Simulation summary

When O3-NaCoO$_2$ [R-3m, no. 166] (under uniaxial strain of +3% in the [1-100] direction) is calculated with DFT-PBEsol (remark: without LO-TO splitting), the highest optical phonon frequency at Γ is 567 cm^-1. In the lab, unstrained NaCoO2 (R-3m) shows a highest zone-centre phonon of 586 cm⁻¹ (powder, Raman scattering).
We ran vdW-DF on CdZnSSe [P3m1] (remark: without LO-TO splitting) and found that its highest optical phonon frequency at Γ is 323 cm^-1.